DFT results

At the r2SCAN+U level, KLi2MoF6 (C2, No. 5) shows a site moments (Mo) of 1.75 μB.
At the r2SCAN+rVV10 level, KGdAu2Sb2 (P-3m1) shows a site moments (Gd) of 7.08 μB.
According to r2SCAN, Mn2VGa (P4/mmm, No. 123) has a site moments (Mn) of 3.41 μB, a site moments (V) of -2.00 μB and a site moments (Ga) of -0.12 μB. As measured, Mn2VGa (Fm-3m) has an ordered moment of -1.28 μB (for Mn, 295 K, neutron diffraction at room temperature) and an ordered moment of 0.71 μB (for V, 295 K, neutron diffraction at room temperature).
According to r2SCAN+U, AcNpHfO6 (P-31c, No. 163) has a site moments (Np) of 1.83 μB and a site moments (O) of -0.03 μB.
According to r2SCAN+rVV10, Gd6NiTe2 (P-62m) has a site moments (Ni) of -0.08 μB and a site moments (Te) of -0.06 μB.
At the r2SCAN level, K3CeTa2O9 (P-3m1, No. 164) shows a site moments (Ce) of -0.04 μB.
At the r2SCAN+rVV10 level, K3CeY2Se6 (C2/m, No. 12) shows a site moments (Ce) of 1.01 μB.
According to r2SCAN, MnRh4Ga5 (P4/mmm, No. 123) has a site moments (Mn) of 3.28 μB.
According to r2SCAN+U, MgCoMnF6 (P-31c, No. 163) has a site moments (Co) of -2.64 μB and a site moments (Mn) of 4.31 μB.
At the r2SCAN+rVV10 level, elpasolite Cs2NaGdBr6 shows a site moments (Gd) of 6.96 μB.
According to r2SCAN+rVV10, C8H20Cl4O6Tc (Fdd2) has a site moments (Tc) of 1.76 μB.
According to r2SCAN+U, Rb7GdFe6O2(PO4)8 (P-1, No. 2) has a site moments (Gd) of 6.85 μB.